Simulation summary

Within GGA-PBEsol, a neutral Ga vacancy defect (Vac_{Ga}) (site 1 of 4) in monoclinic AsGa4InSb4 (Cm, #8) (30-atom cell, from the pure elements) (remark: doubtful) is found to have a formation energy of 1.80 eV.
cubic HfMoNiTi (F-43m, #216) was studied in r²SCAN, where its formation energy equals -0.23 eV/atom.
Within GGA-PBEsol, the (11-20) surface plane of trigonal BiCsF6Hg (P312, #149) (12.5 Å film) is found to have an ionization energy of 6.66 eV.
Within DSH, Ru substituting for Ge in kesterite Cu2ZnGeS4 (I-4) (1 in 4) is found to have a calculated widest gap near the Fermi level of 1.787 eV and a calculated gap between filled and empty levels of 1.787 eV. Experiment gives undoped Cu2ZnGeS4 (I-4) a band gap of 2.07 eV (300 K, optical transmission).
tetragonal Al4MnPd3 (P4/mmm, #123) was studied in HSE, where its density of states within about 0.2 eV of the Fermi level equals 0.285 states/eV per atom, its spin polarisation near the Fermi level equals -12.00 % and its largest spin moment on one atom equals 3.504 μB.
chalcopyrite magnesium silicon arsenide (I-42d, #122) was studied in PET-OMAD-S (machine-learned potential), where its elastic constant C44 equals 37.77 GPa, its Poisson's ratio (Hill average) equals 0.327, its longitudinal speed of sound in a polycrystal equals 5.034 km/s, its transverse speed of sound in a polycrystal equals 2.554 km/s and its elastic Debye temperature equals 298.0 K.
Within r²SCAN, the (110) surface plane of tetragonal AgAuHf (P4/mmm, #123) (7.5 Å film) is found to have a density of states within about 0.2 eV of the Fermi level of 0.557 states/eV per atom.
The (110) surface plane of cubic CuGaGe (F-43m, #216) (10.2 Å film) was studied in DFT-LDA, where its work function equals 4.69 eV.
tetragonal ruthenium monoboride (I4_1md, #109) was studied in PET-MAD-S 1.6 (machine-learned potential), where its volume equals 10.1 Å³/atom.
Mn substituting for Cu in MgHfNiCu (F-43m) (1 in 8) was studied in GGA-PBEsol, where its substitution energy equals 0.56 eV.
The (100) surface plane of tetragonal AsGeNb (P4/nmm, #129) (10.7 Å film) was studied in GGA-PBEsol, where its surface energy equals 1.70 J/m2.
The (001) surface plane of orthorhombic barium sulphate (Pnma, #62) (3.6 Å film) was studied in GGA-PBEsol, where its calculated band gap equals 4.57 eV.